First-principles data

DFT-PBEsol predicts that rutile SnO2 (P42/mnm) (+1.5% uniaxial strain along [100]) (remark: without LO-TO splitting) has a highest optical phonon frequency at Γ of 731 cm⁻¹. In experiments on unstrained SnO2 (rutile, P42/mnm), the highest zone-centre phonon is 779.5 cm⁻¹ (powder, 80 K, Raman spectroscopy). r2SCAN+rVV10 predicts that Mn6PtNiN2 (P4/mmm) (-1.2% biaxial strain in the (001) plane) has an average volume per atom of 9.9 A^3/atom. PBE+U predicts that Sc₂Mn₃O₈ (No. 64) has a magnetic moment per atom of 0.85 μB per atom. HSE06@PBE gives InAlP2 (Pmn21) a calculated band gap of 2.28 eV. Experimentally, In0.5Al0.5P (zincblende random alloy, F-43m) has a smallest direct gap of 2.6 eV (film, low-temperature optical absorption). MACE-MPA-0 (machine-learned potential) predicts that LuGa3 (Pm-3m) has a K_0 of 71 GPa. PBE+D3(BJ) predicts that LaBi₂ (No. 64) has a formation energy per atom of -0.76 eV atom⁻¹. DFT-PBE predicts that Zn₂SnO₄ (No. 55) (biaxially strained by +0.5% in the (001) plane) has an E_strain of 0.360 meV/atom and a mean biaxial stress (tension positive) of 1.177 GPa. PBEsol+D3(BJ) predicts that a two-dimensional structure of CaH₂O₂ has a calculated minimum direct band gap of 4.234 eV. DFT-PBEsol predicts that AgLiS (No. 63) has a minimum optical phonon frequency ω_min at the Γ point (imaginary modes negative) of 27.27 cm⁻¹. DFT (LDA) gives BaSrHf₂O₆ (No. 123) a calculated band gap of 3.55 eV. SevenNet-0 (machine-learned potential) gives Ag₂CuSn (No. 31) (at p = 15 GPa) an average volume per atom of 15.8 A^3/atom. DFT-PBEsol predicts that PbSnSSe (No. 160) (biaxially strained by +1.6% in the (0001) plane) has an average volume per atom of 26.3 A^3/atom.